omega-phase Zr was studied in r2SCAN meta-GGA, where its density ρ equals 6.547 g cm⁻³, its ⟨d_NN⟩ equals 2.992 angstrom, its lattice parameter a equals 5.039 angstrom, its cell parameter along the c axis equals 3.157 angstrom and its mean distance between the Zr site and its first-shell neighbors equals 3.218 angstrom. In experiments on it, the density is 6.59 g/cm³ (ω) and a = 5.036, c = 3.109 Å (ω, 298 K, metastable, retained after high pressure).

Within HSE06 hybrid DFT, Hf2RuZr [P4mm, tetragonal] is found to have a bulk modulus K of 134 GPa.

Within r²SCAN+D3(BJ), AgAsEu4 [Cmmm, orthorhombic] is found to have a calculated band gap of 0.00 eV.

Within HSE06 hybrid DFT, CrNi5 [F-43m, cubic] (remark: not the ground state) is found to have an E_f of 0.13 eV per atom.

Within B3PW91, CdHg2STe3Zn [Amm2, orthorhombic] is found to have a calculated lowest direct bandgap of 1.022 eV.

MgP2 [I4_122, tetragonal] was studied in r2SCAN meta-GGA, where its hole effective mass (harmonic mean over directions) equals 0.359 m₀, its shear modulus (VRH average) equals 25.13 GPa, its Young's modulus E in the Hill approximation equals 64.64 GPa, its second-order elastic constant C11 equals 62.16 GPa and its second-order elastic constant C12 equals 45.48 GPa.

Within PET-OMat-S (machine-learned potential), Ag4Pd4Pt [I4/mmm, tetragonal] (-1% axial strain in the [001] direction) is found to have a total energy per atom referenced to zero strain of 0.362 meV/atom and a stress along the uniaxial loading direction (positive for tension) of -0.675 GPa.

SnPtS3Te [Cm] was studied in HSE06+D3(BJ), where its calculated band gap equals 0.55 eV.

Within GGA-PBEsol, CaP4 [P2_1/c, monoclinic] is found to have an E_f of -0.49 eV per atom.

Au2KNaTe2 [P-3m1, trigonal] was studied in r2SCAN meta-GGA, where its calculated band gap equals 0.00 eV.

BaGe2Li2Mg2 [R-3m, rhombohedral] was studied in r2SCAN meta-GGA, where its electronic DOS in a window of about ±0.2 eV centered on the Fermi energy equals 0.066 states/eV per atom.

Within r2SCAN meta-GGA, CaIPSr [R3m, rhombohedral] is found to have a density ρ of 3.670 g cm⁻³, a ⟨d_NN⟩ of 3.052 angstrom, a lattice parameter a of 4.418 angstrom, a cell parameter along the c axis of 22.93 angstrom and a P-site bond length averaged over the 6 nearest neighbours of 2.944 angstrom.

Within SevenNet-0+D3(BJ) (machine-learned potential), F6NO2Ru [Cmmm, orthorhombic] (external pressure of 1.5 GPa) (remark: without LO-TO splitting) is found to have a highest-frequency Γ mode without LO–TO splitting of 2508 cm⁻¹.

InAg6Al [P4/mmm] was studied in HSE06 hybrid DFT (remark: doubtful: it includes the strain energy of another functional's geometry), where its E_f equals -0.05 eV per atom.

Sb2S2Se [R3m] was studied in rev-vdW-DF2, where its calculated lowest direct bandgap equals 0.314 eV. Experimentally, Sb2S2Se (alloy, Pnma) has a band gap of 1.42 eV (film, optical transmission).

CuIrMg4 [I422, tetragonal] (external pressure of 2.5 GPa) was studied in PET-OMAD-S (machine-learned potential) (remark: without LO-TO splitting), where its highest-frequency Γ mode without LO–TO splitting equals 310 cm⁻¹.